Compound  Symmetry  Case  measured  Method  Remark  Electron affinity χ [eV]
alpha-GeSe  -  sheet, 2 layers  GeSe (Pnma): electron affinity = 4.27 eV (ionisation energy less the band gap)  rev-vdW-DF2  -  3.70
zinc-blende InSb(110)  -  6.9 Å film  electron affinity = 4.59 eV (single crystal, (110) face, photoelectric threshold minus gap)  optB88-vdW  -  4.31
ScGe2SbS5  #156  sheet, 1 layer  -  rVV10  doubtful  4.54
Nb2O5(010)  #59  6.5 Å film  Nb2O5 (phase not stated): electron affinity = 4.25 eV (from conduction band minimum versus vacuum)  GGA-PBE  -  3.87
pseudobrookite-type MgTi2O5(001)  -  10.1 Å film  -  GGA-PBE  -  3.88
zinc-blende CdS(110)  #216  8.3 Å film  CdS (P63mc): electron affinity = 4.5 eV  WC  -  4.11
MgZnSSe(11-20)  #156  6.1 Å film  -  PBEsol+D3(BJ)  -  3.49
SnSi3(010)  #42  9.6 Å film, hydrogen-capped  -  HSE06@PBE  -  3.54
6H-ZnS(10-10)  -  10.8 Å film  ZnS (phase not stated): electron affinity = 3.9 eV (300 K)  GGA-PBEsol  -  4.00
Sc2TiSiO7(010)  #8  13.0 Å film  -  GGA-PBEsol  -  2.46
3R-MoS2  #160  sheet, 2 layers  MoS2 (P63/mmc): electron affinity = 4 eV  DFT-LDA  doubtful  4.49
cubic AlSb(110)  -  13.2 Å film  electron affinity = 3.6 eV ((110) face, photoelectric threshold minus the band gap)  PBEsol+D3  -  4.04
H-LaBO3(010)  -  10.3 Å film  -  HSE06+D3(BJ)  -  2.00
TiPtSi(110)  #216  10.4 Å film  -  SCAN  -  4.19
wurtzite InAs(10-10)  #186  7.4 Å film  InAs (cubic, F-43m): electron affinity = 4.9 eV  GGA-PBEsol  -  4.11
Al2BN3(100)  #36  13.4 Å film  -  DFT-LDA  -  2.35
MgZn2S3(010)  #8  5.7 Å film  -  DFT-LDA  -  3.45
GeSiN2O(100)  #4  19.3 Å film  -  GGA-PBE  -  3.82
Al3As2Sb(11-20)  #156  10.3 Å film  -  SCAN  -  4.51
NaLiSe(110)  #216  4.6 Å film  -  SCAN  doubtful: the cells may differ in a second way, such as a distortion that only some of them made, so their differences needn't come from the stated change  1.63
ZrTiO4  Pc  (010) surface, 5.0 Å film  -  DFT-LDA  -  4.87
Sn2SSe  #38  sheet, 1 layer  -  r2SCAN+rVV10  doubtful  3.16
CaZn2Sb2  -  (10-11) film, about 14 Å thick, with Mg for the outermost Zn  -  vdW-DF-cx  -  2.76
Mg2SSe(11-20)  #166  7.5 Å film  -  GGA-PBEsol  -  3.66
MgScAlO4(11-20)  #160  6.5 Å film  -  HSE  -  1.73
BAs  P-6m2  sheet, 3 layers  -  DFT-LDA  -  4.39
Hf2Sn2S3Se5  #8  sheet, 1 layer  -  PBE+D3(BJ)  doubtful  5.12
GaAlAsBi(11-20)  #160  8.6 Å film  -  PBE+D3(BJ)  -  3.86
GeSi2(11-20)  #156  3.9 Å film, hydrogen-capped  -  GGA-PBEsol  -  2.95
cubic GaSb(110)  -  17.1 Å film  electron affinity = 4.06 eV (single crystal, (110) face, photoelectric threshold minus gap)  r²SCAN  -  3.98
GeBiSbSe4  -  neutral Bi(Sb) in a sheet, 28-atom cell  -  r²SCAN  doubtful  4.65
InGaMgO4  R3m  (11-20) surface, 8.3 Å film  -  DFT-LDA  -  4.38